Calculated properties

Task: estimate the PBEsol result for TaV$_{2}$ Laves phase [#227] (ε_[111] = +1.6%, uniaxial).
Answer: atomic volume 14.7 Å^3/atom
In experiments on unstrained TaV2 (Fd-3m), the volume is 15.29 Å³/atom (diffraction).

Q: What does LAK give for monoclinic TiNb$_{2}$TaC$_{4}$ [#10] (remark: doubtful: it includes the strain energy of another functional's geometry)?
A: The formation energy is -0.75 eV/atom.

Task: estimate the LDA result for tetragonal Cd$_{4}$S$_{2}$SeTe [#99].
Answer: electronic density of states near the Fermi level (within about 0.2 eV) 0.161 states/eV per atom

Task: estimate the PBEsol result for hexagonal TaNb$_{3}$N$_{4}$ [#187].
Answer: atomic volume 10.4 Å^3/atom